Simulation summary

PBEsol predicts that tetragonal Pb₂ZnZr in P4/mmm (under 1.5 GPa) has a cell volume per atom of 22.0 A^3/atom.
HSE06 predicts that orthorhombic ZnZr₃ in Pmmm has a cell volume per atom of 20.8 A^3/atom.
r²SCAN predicts that tetragonal Ru₇Ag in P4/mmm has a cell volume per atom of 14.0 A^3/atom.
optB88-vdW predicts that rutile SnO₂ (+1% equibiaxial strain in (100)) has a cell volume per atom of 12.6 A^3/atom. Experimentally, unstrained SnO2 (P42/mnm) has a volume of 11.97 Å³/atom (diffraction).
HSE06 predicts that hexagonal Nb₂MgB₆ in P6/mmm has a cell volume per atom of 9.1 A^3/atom.
AM05 gives Cs2AuAs in Cmcm (-0.75% biaxial strain in the (001) plane) a cell volume per atom of 36.5 A^3/atom.
rVV10 gives trigonal PtNb₂S₄Se₂ in P3m1 a cell volume per atom of 21.0 A^3/atom.
r²SCAN+D3(BJ) predicts that monoclinic Ga₂In₂TeS₅ in Cm has a cell volume per atom of 24.1 A^3/atom.
HSE06 gives Ca2CoPtN2 in Pmmm a cell volume per atom of 15.6 A^3/atom.
BEEF-vdW gives monoclinic SO₃ in P2₁/c a cell volume per atom of 14.2 A^3/atom. In experiments on it, the volume is 13.78 Å³/atom (diffraction).
OFR2 predicts that cubic Al₃Fe₅ in Im3̄m has a cell volume per atom of 11.1 A^3/atom.
r²SCAN predicts that trigonal AuAg₂Li₃At₆ in P31m has a cell volume per atom of 37.3 A^3/atom.
HSE12 gives Cd2SrAs2 in P-3m1 a cell volume per atom of 25.9 A^3/atom.
r²SCAN gives trigonal Cu₂Cd₂Ca₃As₄ in P3̄m1 (-1.5% equibiaxial strain in (112̄0)) a cell volume per atom of 21.2 A^3/atom.
GFN1-xTB (tight binding) predicts that orthorhombic PbSi₃CGe₃ in Pmm2 has a cell volume per atom of 21.4 A^3/atom.
r²SCAN gives orthorhombic PdNa₂ClBr₃ in Amm2 a cell volume per atom of 27.1 A^3/atom.
r²SCAN gives Fe4SiGe3 in Im-3m a cell volume per atom of 11.3 A^3/atom.
MACE-MPA-0 (machine-learned potential) predicts that orthorhombic Zn₂Pd₂Ca in Fmmm has a cell volume per atom of 19.3 A^3/atom.
PET-OMAD-S (machine-learned potential) gives monoclinic KIBr in C2/m a cell volume per atom of 44.0 A^3/atom.
PBEsol predicts that Eu2Co4AsP3 in Amm2 has a cell volume per atom of 14.5 A^3/atom.
AM05 gives LiSr2AgSb2 in P-6m2 a cell volume per atom of 27.6 A^3/atom.
PBEsol gives tetragonal In₂SnGeN₄ in I4̄2m a cell volume per atom of 15.0 A^3/atom.
rev-vdW-DF2 gives trigonal HfSi₂C₃ in P3m1 a cell volume per atom of 12.1 A^3/atom.
r²SCAN-L predicts that hexagonal WH in P6₃/mmc has a cell volume per atom of 8.9 A^3/atom.